TbCo₂Ni₃ (Cmmm) by r2SCAN → mean atomic volume 13.6 Å^3/atom
AuSe2 (P21/m) by r2SCAN+rVV10 → mean atomic volume 22.9 Å^3/atom
Th₂Ru₁₂P₇ (P6̄) by r2SCAN → mean atomic volume 14.5 Å^3/atom
FeTh5Se4 (C2/m) by r2SCAN → mean atomic volume 26.3 Å^3/atom
Pr₂C₂I (C2/c) by r2SCAN+rVV10 → mean atomic volume 23.1 Å^3/atom
K₃NaW₂O₈ (C2/c) by r2SCAN+rVV10 → mean atomic volume 16.5 Å^3/atom [experiment: volume 17.39 Å³/atom (293 K, diffraction)]
Y₁₆Zr₁₅SiO₅₆ (R3̄m) by r2SCAN → mean atomic volume 12.9 Å^3/atom
LiBa₃Pb₃ (C2/m) by r2SCAN+rVV10 → mean atomic volume 37.2 Å^3/atom